Calculated properties

[HSE06] ordered Sr0.5Ca0.5AgO2 (space group P-1, #2): lattice constant a = 3.508 Å, lattice constant b = 5.814 Å, lattice constant c = 5.948 Å, density = 5.829 g/cm³, mean distance to the nearest neighbour = 2.147 Å
[PBEsol] YPt2Ge2 (space group P4/nmm, #129), pressure: 6 GPa: lattice constant a = 4.021 Å, lattice constant c = 10.72 Å, density = 11.96 g/cm³, mean distance to the nearest neighbour = 2.559 Å, shortest distance from Y to its first shell of neighbours = 3.039 Å, longest distance from Y to its first shell of neighbours = 3.434 Å
[r2SCAN] D023 Pd3In, -0.5% equibiaxial strain in (110): lattice constant a = 4.091 Å, lattice constant c = 15.29 Å, density = 11.27 g/cm³, mean distance to the nearest neighbour = 2.794 Å, shortest distance from In to its first shell of neighbours = 2.798 Å, longest distance from In to its first shell of neighbours = 2.908 Å
[HSE06] KAgHgS2 (space group C2/m, #12), -1.5% equibiaxial strain in (010): lattice constant a = 15.60 Å, lattice constant b = 4.214 Å, lattice constant c = 8.748 Å, density = 4.987 g/cm³, mean distance to the nearest neighbour = 2.614 Å, shortest distance from Hg to its first shell of neighbours = 2.435 Å
[r2SCAN] Co2Ag3Al2 (space group C2/m, #12), -2.4% equibiaxial strain in (001): lattice constant a = 8.754 Å, lattice constant b = 2.780 Å, lattice constant c = 8.143 Å, density = 8.313 g/cm³, mean distance to the nearest neighbour = 2.517 Å, shortest distance from Ag to its first shell of neighbours = 2.644 Å
[r2SCAN] Bi2Ir2O7 (space group Fd-3m), +1.6% uniaxial strain along [111]: lattice constant a = 10.38 Å, density = 10.85 g/cm³, mean distance to the nearest neighbour = 2.080 Å, shortest distance from Ir to its first shell of neighbours = 2.013 Å, longest distance from Ir to its first shell of neighbours = 2.036 Å, mean transverse strain = -0.482 %; vs observed: unstrained Bi2Ir2O7 (pyrochlore, Fd-3m): a = 10.331 Å (powder, X-ray diffraction)
[rev-vdW-DF2] Au2CO3 (space group P21/m, #11): lattice constant a = 3.045 Å, lattice constant b = 9.383 Å, lattice constant c = 5.731 Å, density = 9.299 g/cm³, mean distance to the nearest neighbour = 1.569 Å, β of the conventional cell = 98.09 °
[PBEsol] Ce2Pt4ZnSn3 (space group P-4m2, #115): lattice constant a = 4.413 Å, lattice constant c = 10.74 Å, density = 11.77 g/cm³, mean distance to the nearest neighbour = 2.740 Å
[r2SCAN] Zr2CuAsP (space group P3m1, #156): lattice constant a = 3.845 Å, lattice constant c = 13.50 Å, density = 6.762 g/cm³, mean distance to the nearest neighbour = 2.495 Å, shortest distance from Cu to its first shell of neighbours = 2.221 Å, longest distance from Cu to its first shell of neighbours = 2.227 Å
[PBEsol] MnFePtCo (space group Imm2, #44), -3.6% uniaxial deformation along [100]: lattice constant a = 3.455 Å, lattice constant b = 3.691 Å, lattice constant c = 7.369 Å, density = 12.89 g/cm³, mean distance to the nearest neighbour = 2.502 Å, shortest distance from Co to its first shell of neighbours = 2.476 Å
[r2SCAN] CaPdPtGe2 (space group I-4m2): lattice constant a = 4.300 Å, lattice constant c = 10.16 Å, density = 8.609 g/cm³, mean distance to the nearest neighbour = 2.660 Å
[HSE06] SrAsH (space group R3m), +1.5% biaxial strain in the (0001) plane: lattice constant a = 4.841 Å, lattice constant c = 10.10 Å, density = 3.975 g/cm³, mean distance to the nearest neighbour = 1.962 Å, shortest distance from As to its first shell of neighbours = 1.544 Å, longest distance from As to its first shell of neighbours = 1.544 Å
[r2SCAN] HfAlGe (space group Cmcm, #63): lattice constant a = 3.842 Å, lattice constant b = 14.44 Å, lattice constant c = 3.821 Å, density = 8.710 g/cm³, mean distance to the nearest neighbour = 2.720 Å
[r2SCAN] PtNi3 (space group I4/mmm): lattice constant a = 3.627 Å, lattice constant c = 14.44 Å, density = 12.98 g/cm³, mean distance to the nearest neighbour = 2.557 Å
[PBEsol] Fe2Co9Pd (space group P3m1, #156), -1% uniaxial deformation along [0001]: lattice constant a = 2.504 Å, lattice constant c = 24.01 Å, density = 9.530 g/cm³, mean distance to the nearest neighbour = 2.431 Å, shortest distance from Pd to its first shell of neighbours = 2.504 Å, longest distance from Pd to its first shell of neighbours = 2.639 Å
[PBEsol] MnPd (space group P4/mmm): lattice constant a = 2.783 Å, lattice constant c = 3.621 Å, density = 9.559 g/cm³, mean distance to the nearest neighbour = 2.674 Å, shortest distance from Mn to its first shell of neighbours = 2.674 Å, longest distance from Mn to its first shell of neighbours = 2.783 Å; vs observed: a = 2.877, c = 3.585 Å (diffraction)
[r2SCAN] In3Ag2Co2Sb3 (space group P3m1, #156), pressure: 4 GPa: lattice constant a = 4.149 Å, lattice constant c = 13.62 Å, density = 8.531 g/cm³, mean distance to the nearest neighbour = 2.634 Å, shortest distance from Ag to its first shell of neighbours = 2.636 Å, longest distance from Ag to its first shell of neighbours = 3.248 Å
[HSE06] BaFeS2O8 (space group P-3m1, #164), -0.75% uniaxial deformation along [0001]: lattice constant a = 5.228 Å, lattice constant c = 7.387 Å, density = 3.659 g/cm³, mean distance to the nearest neighbour = 1.639 Å, shortest distance from Ba to its first shell of neighbours = 2.854 Å, longest distance from Ba to its first shell of neighbours = 3.046 Å
[PBEsol] Fe7Co2 (space group P-3m1, #164), +1.5% equibiaxial strain in (0001): lattice constant a = 4.022 Å, lattice constant c = 7.214 Å, density = 8.359 g/cm³, mean distance to the nearest neighbour = 2.394 Å, shortest distance from Co to its first shell of neighbours = 2.390 Å, longest distance from Co to its first shell of neighbours = 2.457 Å
[r²SCAN+D3(BJ)] Mo3SSe5 (space group Cm, #8), -1.5% equibiaxial strain in (001): lattice constant a = 12.83 Å, lattice constant b = 3.233 Å, lattice constant c = 9.937 Å, density = 6.750 g/cm³, mean distance to the nearest neighbour = 2.476 Å, shortest distance from Mo to its first shell of neighbours = 2.400 Å
[r²SCAN+D3(BJ)] TiSOCl6 (space group P-1), at 3 GPa: lattice constant a = 5.752 Å, lattice constant b = 7.127 Å, lattice constant c = 10.41 Å, density = 2.718 g/cm³, mean distance to the nearest neighbour = 2.024 Å, shortest distance from Ti to its first shell of neighbours = 2.172 Å; vs observed: TiSOCl6 (P-1): a = 6.179, b = 7.675, c = 10.714 Å (140 K, X-ray diffraction, on the paper's own axes)
[HSE06+D3] epsilon-tellurium tetraiodide, +1.2% equibiaxial strain in (001): lattice constant a = 17.56 Å, lattice constant c = 11.80 Å, density = 4.639 g/cm³, mean distance to the nearest neighbour = 2.849 Å, shortest distance from Te to its first shell of neighbours = 2.750 Å, longest distance from Te to its first shell of neighbours = 2.758 Å; vs observed: unstrained TeI4 (orthorhombic, Pnma): density = 5.05 g/cm³ (298 K)
[HSE06+D3] TiPt2S3Se3 (space group P3m1, #156): lattice constant a = 3.567 Å, lattice constant c = 16.92 Å, density = 6.867 g/cm³, mean distance to the nearest neighbour = 2.434 Å, shortest distance from Pt to its first shell of neighbours = 2.390 Å, longest distance from Pt to its first shell of neighbours = 2.459 Å
[r²SCAN+rVV10] PtSCl2 (space group P-1, #2): lattice constant a = 4.012 Å, lattice constant b = 6.514 Å, lattice constant c = 7.492 Å, density = 5.454 g/cm³, mean distance to the nearest neighbour = 2.196 Å, shortest distance from Cl to its first shell of neighbours = 2.078 Å